rev-vdW-DF2 predicts that Ge2TeSe [R3m] has a total magnetic moment per atom of 0.00 μB/atom.

r2SCAN+D4 gives ZnWO$_{2}$Cl$_{4}$ [#119] a calculated density of 3.97 g cm⁻³ and an energy above the convex hull of competing phases of 15 meV/atom.

r2SCAN+rVV10 predicts that zirconium oxycarbonate (ZrO(CO$_{3}$)) [#38] has an average volume per atom of 9.7 Å³/atom.

DFT (r2SCAN) gives ZnSi3P2 [Imm2] a calculated density of 3.04 g cm⁻³, an energy of cohesion of 3.79 eV/atom and a DOS at the Fermi level of 0.144 per eV per atom.

r2SCAN+rVV10 gives Ag2SnBr6 [P-31m] a ΔH$_{f}$ of -0.61 eV/atom.

DFT (r2SCAN) predicts that CsLiMnS2 [I-4m2] has an effective hole mass m$_{h}$* along the direction of largest mass of 1.44 m₀, an energy separation between the highest and second-highest valence bands at the VBM k-point of 0.68 eV, a smallest vertical gap to the next band up among states near the conduction band edge of 0.00 eV and a minimum energy spacing between the highest and second-highest valence bands near the band edge of 0.55 eV.

DFT (r2SCAN) gives Mg$_{2}$SbN$_{3}$ [#15] a calculated density of 5.53 g cm⁻³ and an energy of cohesion of 3.89 eV/atom.

phonons alone in r2SCAN, at 300 K gives RbPtP [#198] an electronic mean free path ℓ at T = 300 K calculated with r²SCAN of 10.2 nm.

G0W0 with spin-orbit coupling gives LaAs$_{2}$O$_{4}$I [#38] a calculated E$_{g}$ of 3.68 eV.

r2SCAN+rVV10 predicts that BaAlGe [#194] has a total magnetic moment per atom of 0.00 μB/atom.

DFT (r2SCAN) predicts that LaInGeO [#129] has an average volume per atom of 21.4 Å³/atom.

r2SCAN, from the Fermi surface gives LuNi$_{2}$Si$_{2}$ [#139] an average plasma frequency of 5.17 eV.

DFT (r2SCAN) gives Mg$_{2}$HgF$_{6}$ [#162] a modulus of rigidity (G) of 28 GPa and a Young's modulus of 75 GPa.

DFT (r2SCAN) gives Th$_{3}$In [#221] an average volume per atom of 30.4 Å³/atom.

DFT (r2SCAN) gives La$_{2}$HgO$_{4}$ [#164] a ΔH$_{f}$ of -2.79 eV/atom.

r2SCAN+rVV10, for the best-conducting or the mean polarisation gives Ca$_{2}$C$_{6}$P [#164] a photon energy at which the interband ε$_{2}$ reaches 1 for the best-conducting or the mean polarization of 1.40 eV and an E$_{pl}$ of the lowest plasmon mode (best-conducting or average polarization) of 8.25 eV.

r2SCAN+rVV10 predicts that Cd$_{3}$I$_{4}$BrCl [#59] has a total magnetic moment per atom of 0.00 μB/atom.

HSE06+D3 predicts that molybdenum(IV) sulfide (MoS$_{2}$) [#194] has a ΔH$_{f}$ of -0.97 eV/atom. Experiment gives it a formation enthalpy of -275.7 kJ/mol (298 K).

a learned potential, on a structure that the potential relaxed and DFT didn't gives La$_{2}$RuCuSb$_{4}$ [#115] a MLIP-relaxed volume (no DFT relaxation) of 24.56 Å³/atom, a formation energy from a machine-learning potential on its own relaxed structure without DFT relaxation of -0.731 eV/atom and a machine-learned force field energy above the hull of competing phases (MLFF-optimised geometry, not optimised by DFT) of 138 meV/atom.

hybrid DFT (HSE06) predicts that rubidium tin tribromide (RbSnBr$_{3}$) [#74] has a calculated direct gap E$_{g}$^dir of 1.35 eV.

r2SCAN+rVV10 gives vanadia (V$_{2}$O$_{5}$) [#63] an electron effective mass of 0.38 m₀.

a learned potential, on a structure that the potential relaxed and DFT didn't gives Y3Sc3Ir2 [P21/m] a MLIP-relaxed volume (no DFT relaxation) of 23.71 Å³/atom, a formation energy from a machine-learning potential on its own relaxed structure without DFT relaxation of -0.575 eV/atom and a machine-learned force field energy above the hull of competing phases (MLFF-optimised geometry, not optimised by DFT) of 46 meV/atom.

DFT (r2SCAN) gives calcium imide (CaNH) [#160] a total magnetic moment per atom of 0.00 μB/atom.

DFT (PBE) predicts that ZrCd$_{2}$Pb [#123] has a total magnetic moment per atom of 0.00 μB/atom.

hybrid DFT (HSE06) predicts that K$_{3}$B$_{6}$O$_{10}$Br [#160] has a calculated E$_{g}$ of 6.65 eV.

optB86b-vdW gives TlIn3Br4 [Pmmn] a calculated density of 5.60 g cm⁻³ and an energy above the convex hull of competing phases of 5 meV/atom.

DFT (r2SCAN) predicts that LiAuS [#63] has an optical dielectric constant of 5.76, a lowest zone-centre optical mode frequency of 52 1/cm and a highest Γ-point phonon frequency including LO–TO splitting of 457 1/cm.

r2SCAN+D4 gives YHS [#187] a total magnetic moment per atom of 0.00 μB/atom.

the Bethe-Salpeter equation (on r2SCAN's bands) predicts that Hg3HfCl6 [P-1] has a BSE-calculated electron–hole binding energy of the lowest-lying spin-singlet exciton of 0.395 eV, an energy of the first bright exciton relative to the lowest singlet exciton of 0.000 meV, a total oscillator strength f$_{tot}$ of the first bright exciton of 3.70 per nm³, a first bright exciton's oscillator strength in its most strongly absorbed polarisation of 11.1 per nm³ and a singlet–triplet energy gap ΔE$_{ST}$ of 436.2 meV.

DFT (r2SCAN) predicts that ZrGe$_{2}$O$_{6}$ [#146] has a total magnetic moment per atom of 0.00 μB/atom.

r2SCAN, from the optical spectrum predicts that NaZrS$_{2}$ [#166] has a ħω_p (Drude) of 3.92 eV.

r2SCAN+rVV10 predicts that LiGeSbTe3 [P3m1] has a total magnetic moment per atom of 0.00 μB/atom.